First-principles data

* MgHg4STe4 (I-4m2, tetragonal), +0.75% equibiaxial strain in (001): r2SCAN+D4 atomic volume 32.8 Å^3/atom
* CsLiS (P4/nmm, tetragonal): HSE06 atomic volume 26.3 Å^3/atom
* baddeleyite-type hafnium oxide, pressurized to 4 GPa: vdW-DF2 atomic volume 12.0 Å^3/atom [measured: HfO2 (P21/c) at ambient pressure: volume 11.53 Å³/atom (diffraction)]
* Co2Al2Ge (P-3m1, trigonal): r2SCAN atomic volume 13.2 Å^3/atom